Within MACE-MPA-0 (machine-learned potential), rhombohedral Ga4Al4N4AsP3 (R3m) is found to have a formation energy of -0.42 eV per atom.
monoclinic Mg2ZnO3 (0 1 0) (C2/m) (slab thickness = 9.1 Å) was studied in PBE+D3(BJ) (remark: doubtful: it includes the strain energy of another functional's geometry), where its specific surface energy equals 2.30 J/m2.
Within r2SCAN, rhombohedral ordered Ga0.5Al0.5Sb0.25As0.75 (11-20) (R3m) (slab thickness = 6.2 Å) is found to have a valence band maximum below the vacuum level of 5.30 eV.
tetragonal ordered Al0.5Ga0.5N (1 0 0) (P-4m2) (slab thickness = 4.7 Å) was studied in PBE, where its valence band maximum below the vacuum level equals 5.26 eV.
monoclinic ordered Ga0.5Al0.5As0.5P0.5 (Pm) was studied in HSEsol (remark: doubtful: it includes the strain energy of another functional's geometry), where its mixing energy relative to GaAlAs2 and GaAlP2 in the Pmn21 structure equals 7.225 meV per atom.
An isolated sheet of triclinic Cd3Br4Cl2 (P-1) (2L) was studied in HSE06@PBE, where its valence band maximum below the vacuum level equals 8.12 eV.
Within PBEsol, Na3BS3 (C2/c) is found to have a formation energy of -0.95 eV per atom.
Within r2SCAN, trigonal BaSi2 is found to have an average volume per atom of 25.6 Å3/atom. Experiment gives it a volume of 25.20 Å³/atom (diffraction).
hexagonal BaFe2Al9 (P6/mmm) was studied in PBEsol, where its DOS within ~0.4 eV of E_F equals 0.588 states/eV per atom.
orthorhombic Ta3CN2 (Amm2) was studied in PBE, where its average volume per atom equals 11.8 Å3/atom.
orthorhombic Fe3Ir4In (Pmmm) was studied in PBEsol, where its formation energy equals 0.13 eV per atom.
Within PBE0@PBE, rhombohedral ordered Mg0.5Zn0.5O (R-3m) is found to have a theoretical minimum direct band gap of 5.255 eV. When Mg0.5Zn0.5O (alloy, P63mc) is measured, the band gap is 4.5 eV (film).